{"compound": "NiCu7", "space_group": "Cmmm", "system": "at 16 GPa", "method": "GGA-PBE", "atomic volume [A^3/atom]": 10.9}
{"compound": "rhombohedral germanium(II) selenide", "method": "rev-vdW-DF2", "atomic volume [A^3/atom]": 23.0, "measured": "GeSe (Pnma): volume = 22.91 Å³/atom (diffraction)"}
{"compound": "Nb3Ir", "space_group": "Pm-3n", "system": "+1.2% biaxial strain in the (001) plane", "method": "r2SCAN meta-GGA", "atomic volume [A^3/atom]": 17.3, "measured": "unstrained Nb3Ir (Pm-3n): volume = 16.89 Å³/atom (diffraction)"}
{"compound": "ordered ZnS0.8Se0.2", "space_group": "I-4m2", "method": "GGA-PBEsol", "atomic volume [A^3/atom]": 19.8}
{"compound": "Sn2GeSiO8", "space_group": "I-4", "system": "+1.5% biaxial strain in the (100) plane", "method": "rigid-ion Morse (force field)", "atomic volume [A^3/atom]": 10.7}
{"compound": "tungsten triselenide", "space_group": "P4/nmm", "method": "rev-vdW-DF2", "atomic volume [A^3/atom]": 34.1}
{"compound": "MoAg", "space_group": "P4/mmm", "system": "+1.2% biaxial strain in the (001) plane", "method": "PET-OMat-S (machine-learned potential)", "atomic volume [A^3/atom]": 16.6}
{"compound": "Ga3InBi4", "space_group": "Cm", "method": "MACE-MPA-0 (machine-learned potential)", "atomic volume [A^3/atom]": 34.1}
{"compound": "MgCo3O4", "space_group": "P2/m", "system": "-3.6% uniaxial strain along [010]", "method": "rigid-ion Morse (force field)", "remark": "doubtful", "atomic volume [A^3/atom]": 9.4}
{"compound": "caesium chloride", "space_group": "Pm-3m", "method": "MS2", "atomic volume [A^3/atom]": 35.4, "measured": "volume = 35.04 Å³/atom (diffraction)"}
{"compound": "TiTa2NbO8", "space_group": "Imm2", "method": "GGA-PBEsol", "atomic volume [A^3/atom]": 11.4}
{"compound": "RhCo3", "space_group": "Cmmm", "method": "MACE-MPA-0 (machine-learned potential)", "atomic volume [A^3/atom]": 12.0}
{"compound": "baddeleyite-type titanium(IV) oxide", "space_group": "P21/c", "system": "-1.5% biaxial strain in the (010) plane", "method": "GGA-PBEsol", "atomic volume [A^3/atom]": 9.4, "measured": "unstrained TiO2 (P21/c): volume = 8.68 Å³/atom (diffraction)"}
{"compound": "Bi4O4SeTe", "space_group": "C2/m", "method": "GGA-PBE", "atomic volume [A^3/atom]": 20.0}
{"compound": "hafnium(IV) silicate", "space_group": "Cmmm", "method": "GGA-PBE", "atomic volume [A^3/atom]": 10.5, "measured": "HfSiO4 (I41/amd): volume = 10.73 Å³/atom (diffraction)"}
{"compound": "RhCu", "space_group": "Cmmm", "system": "at 6 GPa", "method": "GGA-PBE", "atomic volume [A^3/atom]": 13.0}
{"compound": "VSn3S6Se2", "space_group": "P2/m", "system": "+0.8% biaxial strain in the (001) plane", "method": "PBE+D3(BJ)", "atomic volume [A^3/atom]": 22.1}
{"compound": "ordered GaTe0.5Se0.5", "space_group": "P3m1", "method": "r²SCAN+D3(BJ)", "atomic volume [A^3/atom]": 27.4}
{"compound": "Ta6CN2", "space_group": "C2/m", "system": "+1.2% biaxial strain in the (001) plane", "method": "PET-OMat-S (machine-learned potential)", "atomic volume [A^3/atom]": 13.8}
{"compound": "Sc4YN5", "space_group": "R-3m", "method": "PET-OMAD-S (machine-learned potential)", "atomic volume [A^3/atom]": 11.8}
{"compound": "indium(III) borate", "space_group": "Pmmn", "method": "GGA-PBE", "atomic volume [A^3/atom]": 11.5, "measured": "InBO3 (R-3c): volume = 10.36 Å³/atom (296 K, diffraction)"}
{"compound": "Sn5Si6", "space_group": "C2/c", "system": "at 4 GPa", "method": "GGA-PBE", "atomic volume [A^3/atom]": 21.3}
{"compound": "Nb2S5", "space_group": "P2/m", "system": "at 4 GPa", "method": "GGA-PBE", "atomic volume [A^3/atom]": 23.3}
{"compound": "ZrWTaC3", "space_group": "P3m1", "method": "PET-OMAD-S (machine-learned potential)", "atomic volume [A^3/atom]": 11.2}
{"compound": "WSTe", "space_group": "P-6m2", "method": "optB88-vdW", "atomic volume [A^3/atom]": 22.4}
{"compound": "cobalt monosilicide", "space_group": "F-43m", "method": "SevenNet-0 (machine-learned potential)", "atomic volume [A^3/atom]": 17.2}
{"compound": "Hf2TiVN4", "space_group": "P4mm", "system": "-2.4% uniaxial strain along [100]", "method": "r2SCAN meta-GGA", "atomic volume [A^3/atom]": 10.4}
{"compound": "ordered SnS0.5Se0.5", "space_group": "P4/mmm", "method": "GGA-PBEsol", "atomic volume [A^3/atom]": 25.0}
{"compound": "NaFe5Ta4O18", "space_group": "Cm", "method": "PBE+U", "atomic volume [A^3/atom]": 11.2}
{"compound": "HfW5N6", "space_group": "P-6m2", "method": "GGA-PBE", "atomic volume [A^3/atom]": 10.4}
{"compound": "LuAgV4O12", "space_group": "P-1", "system": "+1% biaxial strain in the (001) plane", "method": "MACE-MPA-0 (machine-learned potential)", "atomic volume [A^3/atom]": 16.0}
{"compound": "Tl3Al3P3SbAs2", "space_group": "P31m", "system": "at 8 GPa", "method": "GGA-PBEsol", "atomic volume [A^3/atom]": 23.3}